α-MnMoO4-type CrVO4: calculated and measured properties

Volume: calculated: GGA-PBEsol 11.51 Å³/atom; r²SCAN+U 11.76 Å³/atom; r2SCAN meta-GGA 11.69 Å³/atom; PET-OMat-S+D3(BJ) (machine-learned potential) 12.25 Å³/atom; r²SCAN+U+rVV10 11.67 Å³/atom; HSE06 hybrid DFT 11.68 Å³/atom | measured: 11.66 Å³/atom (293 K, diffraction)